{"compound": "TiMoN", "space_group": "I41md, No. 109", "method": "PBEsol", "atomic volume [Å3/atom]": 11.8}
{"compound": "ordered Sc0.5Ga0.5N", "space_group": "R-3m, No. 166", "method": "r²SCAN+rVV10", "atomic volume [Å3/atom]": 10.4}
{"compound": "vacancy-ordered double perovskite Rb2SnBr6", "method": "PBEsol", "atomic volume [Å3/atom]": 33.3}
{"compound": "LaB6", "space_group": "Pm-3m, No. 221", "system": "(001)-plane biaxial strain: -1.6%", "method": "PET-OMat-S (machine-learned potential)", "atomic volume [Å3/atom]": 9.9, "experiment": "unstrained LaB6 (Pm-3m): volume = 10.26 Å³/atom (diffraction)"}
{"compound": "cubic BaF2", "space_group": "Fm-3m", "system": "at 8 GPa", "method": "PBEsol+D3", "atomic volume [Å3/atom]": 17.4, "experiment": "BaF2 (Fm-3m) at ambient pressure: volume = 19.86 Å³/atom (diffraction)"}
{"compound": "TiRuAl2", "space_group": "F-43m, No. 216", "method": "r²SCAN+SOC", "atomic volume [Å3/atom]": 14.3}
{"compound": "rock-salt MgSe", "space_group": "Fm-3m, No. 225", "system": "at a pressure of 6 GPa", "method": "PW91", "atomic volume [Å3/atom]": 19.2}
{"compound": "AlAs", "system": "(110)-plane biaxial strain: -0.75%", "method": "PBE", "atomic volume [Å3/atom]": 23.3, "experiment": "unstrained AlAs (F-43m): volume = 22.67 Å³/atom (diffraction)"}
{"compound": "hcp Re", "space_group": "P63/mmc, No. 194", "system": "(0001)-plane biaxial strain: -2.4%", "method": "AM05", "atomic volume [Å3/atom]": 14.0, "experiment": "unstrained Re (P63/mmc): volume = 14.71 Å³/atom (diffraction)"}
{"compound": "ordered Sc0.5In0.5N", "space_group": "R-3m, No. 166", "system": "(10-10)-plane biaxial strain: +1.2%", "method": "MACE-MPA-0 (machine-learned potential)", "atomic volume [Å3/atom]": 12.4}
{"compound": "cubic perovskite NaZnF3", "method": "PBE", "atomic volume [Å3/atom]": 13.3, "experiment": "NaZnF3 (Pnma): volume = 11.72 Å³/atom (293 K, diffraction)"}
{"compound": "ScRh3B", "space_group": "Pm-3m, No. 221", "method": "PET-OMAD-S (machine-learned potential)", "atomic volume [Å3/atom]": 13.5, "experiment": "volume = 13.56 Å³/atom (diffraction)"}
{"compound": "Mo", "system": "(001)-plane biaxial strain: -1.6%", "method": "r2SCAN", "atomic volume [Å3/atom]": 15.3, "experiment": "unstrained Mo (Im-3m): volume = 15.59 Å³/atom (diffraction)"}
{"compound": "K3NaI4", "space_group": "Pm-3m", "method": "PET-OMAD-S (machine-learned potential)", "atomic volume [Å3/atom]": 40.7}
{"compound": "rock-salt ZrC", "system": "at a pressure of 6 GPa", "method": "PBEsol", "atomic volume [Å3/atom]": 12.4, "experiment": "ZrC (Fm-3m) at ambient pressure: volume = 12.98 Å³/atom (298 K, diffraction)"}
{"compound": "AlBN2", "space_group": "P-4m2, No. 115", "system": "(001)-plane biaxial strain: +3%", "method": "PBEsol", "atomic volume [Å3/atom]": 8.4}
{"compound": "tetragonal YC2", "system": "ε_[001] = -2%, uniaxial", "method": "r2SCAN", "atomic volume [Å3/atom]": 13.7, "experiment": "unstrained YC2 (I4/mmm): volume = 13.95 Å³/atom (diffraction)"}
{"compound": "2H-SiC", "system": "(0001)-plane biaxial strain: +1%", "method": "r²SCAN+D4", "atomic volume [Å3/atom]": 10.4, "experiment": "unstrained SiC (P63mc): volume = 10.34 Å³/atom (diffraction)"}
{"compound": "Na", "space_group": "Im-3m, No. 229", "system": "at a pressure of 4 GPa", "method": "WC", "atomic volume [Å3/atom]": 27.3, "experiment": "Na (Im-3m) at ambient pressure: volume = 37.98 Å³/atom (78 K, diffraction)"}
{"compound": "Li3In2", "space_group": "R-3m", "method": "r2SCAN", "atomic volume [Å3/atom]": 18.9, "experiment": "volume = 19.18 Å³/atom (diffraction)"}
{"compound": "NbGa3", "space_group": "I4/mmm", "system": "+1.5% biaxial strain in the (001) plane", "method": "LDA", "atomic volume [Å3/atom]": 15.4, "experiment": "unstrained NbGa3 (I4/mmm): volume = 15.65 Å³/atom (293 K, diffraction)"}
{"compound": "Cu", "space_group": "Fm-3m", "system": "at 3 GPa", "method": "MEAM (force field)", "atomic volume [Å3/atom]": 11.6, "experiment": "Cu (Fm-3m) at ambient pressure: volume = 11.83 Å³/atom (diffraction)"}
{"compound": "TaSbS2", "space_group": "P-6m2", "method": "PBEsol", "atomic volume [Å3/atom]": 20.3}
{"compound": "K2S", "space_group": "Fm-3m, No. 225", "method": "PBEsol", "atomic volume [Å3/atom]": 32.6, "experiment": "volume = 33.65 Å³/atom (diffraction)"}
{"compound": "ScCuS2", "space_group": "P3m1", "method": "PBEsol", "atomic volume [Å3/atom]": 17.5, "experiment": "volume = 18.40 Å³/atom (diffraction)"}
{"compound": "rhombohedral Sb", "method": "PBE+SOC", "atomic volume [Å3/atom]": 32.2, "experiment": "volume = 29.96 Å³/atom (4 K, diffraction)"}
{"compound": "ordered CdS0.5Te0.5", "space_group": "P-4m2, No. 115", "method": "PBEsol", "atomic volume [Å3/atom]": 29.3}
{"compound": "NaAu", "space_group": "Fd-3m, No. 227", "method": "MACE-MPA-0 (machine-learned potential)", "atomic volume [Å3/atom]": 20.8}
{"compound": "cubic ReO3", "system": "at a pressure of 15 GPa", "method": "PBEsol", "atomic volume [Å3/atom]": 12.7, "experiment": "ReO3 (Pm-3m) at ambient pressure: volume = 13.02 Å³/atom (diffraction)"}
{"compound": "Hf4CN3", "space_group": "Pm-3m, No. 221", "method": "PET-OMAD-S (machine-learned potential)", "atomic volume [Å3/atom]": 11.6}
{"compound": "ordered Mg0.75Zn0.25O", "space_group": "Cm, No. 8", "method": "PBE", "atomic volume [Å3/atom]": 12.2}
{"compound": "YScGa2N4", "space_group": "P4mm", "method": "LDA", "atomic volume [Å3/atom]": 11.1}